Simulation summary

* titanium aluminide (TiAl) (space group Fd-3m, cubic): vdW-DF2 (remark: without LO-TO splitting) top optical phonon 269 cm-1
* SnPbGe4 (space group Imm2): PET-OMAD-S (machine-learned potential) (remark: without LO-TO splitting) top optical phonon 261 cm-1
* antiperovskite Ni3CuN: SOGGA11 (remark: without LO-TO splitting) top optical phonon 521 cm-1
* ScAg2GaS4 (space group I-4): MACE-MPA-0 (machine-learned potential) (remark: without LO-TO splitting) top optical phonon 318 cm-1
* C3 Ge2 Si3 (space group P3m1, trigonal), +4.5% shear strain between [11-20] and [1-100]: GFN1-xTB (tight binding) (remark: without LO-TO splitting) top optical phonon 700 cm-1
* ordered Ge0.5Si3.5C (space group R3m, rhombohedral), -3% biaxial strain in the (0001) plane: PBEsol (remark: without LO-TO splitting) top optical phonon 748 cm-1
* C3 Nb1 Si1 W1 (space group P3m1, trigonal): PET-OMat-S (machine-learned potential) (remark: without LO-TO splitting) top optical phonon 713 cm-1
* Sr2CaMoO6 (space group C2/m): HISS (remark: without LO-TO splitting) top optical phonon 852 cm-1
* Ga3 In2 P4 Sb1 (space group R3m, rhombohedral), +1.6% biaxial strain in the (0001) plane, other dimensions held: PET-MAD-S 1.6 (machine-learned potential) (remark: without LO-TO splitting) top optical phonon 362 cm-1
* Ag1 O4 V1 Zn1 (space group I-4, tetragonal), +1.6% biaxial strain in the (100) plane, other dimensions held: HISS (remark: without LO-TO splitting) top optical phonon 920 cm-1
* Ca3 Mg1 O4 (space group P-43m, cubic): GAM (remark: without LO-TO splitting) top optical phonon 459 cm-1
* Ga1 In3 S2 Se2 (space group R3m, rhombohedral), at 6 GPa: LDA (remark: without LO-TO splitting) top optical phonon 324 cm-1
* Bi2Te3 (space group I41md): LDA (remark: without LO-TO splitting) top optical phonon 140 cm-1; vs experiment: Bi2Te3 (rhombohedral, R-3m): highest zone-centre phonon 133 cm⁻¹ (300 K, Raman)
* Al2 Pd1 Ru1 (space group Fm-3m, cubic), on the lattice of Hf2RuPd: PBEsol (remark: without LO-TO splitting) top optical phonon 196 cm-1
* In4P3N (space group Cm): PBEsol (remark: without LO-TO splitting) top optical phonon 460 cm-1
* selenium hexafluoride (SeF6) (space group Im-3m, cubic), at 8 GPa: CHGNet 0.3.0+D3(BJ) (machine-learned potential) (remark: without LO-TO splitting) top optical phonon 757 cm-1
* Y2Sc3In2N7 (space group R3m): PBEsol (remark: without LO-TO splitting) top optical phonon 601 cm-1
* Lu1 O7 Sc1 Si2 (space group C2, monoclinic): MACE-MPA-0 (machine-learned potential) (remark: without LO-TO splitting) top optical phonon 1064 cm-1
* Cu3 Sn1 Te4 (space group I-42m, tetragonal): r2SCAN (remark: without LO-TO splitting) top optical phonon 181 cm-1
* Al1 Cl2 Ga1 O2 (space group Pmm2, orthorhombic): SevenNet-l3i5+D3(BJ) (machine-learned potential) (remark: without LO-TO splitting) top optical phonon 754 cm-1
* Mg1 Na2 Se4 Si1 (space group I-42m, tetragonal), on the lattice of MgAg2SiSe4: HSE06 (remark: without LO-TO splitting) top optical phonon 448 cm-1
* Hf2 S2 Se4 Sn1 (space group P3m1, trigonal): rVV10 (remark: without LO-TO splitting) top optical phonon 307 cm-1
* 8H-zinc sulphide (space group P63mc, hexagonal), -1.2% biaxial strain in the (10-10) plane: HSE06 (remark: without LO-TO splitting) top optical phonon 349 cm-1; vs experiment: unstrained ZnS (F-43m): highest zone-centre phonon 278 cm⁻¹ (at 16 K, by Raman scattering)
* La2 Mg1 Y1 (space group P4/mmm, tetragonal): PET-OMAD-S (machine-learned potential) (remark: doubtful: it relaxed to a cell whose proportions differ from the given one's by over 8%; without LO-TO splitting) top optical phonon 155 cm-1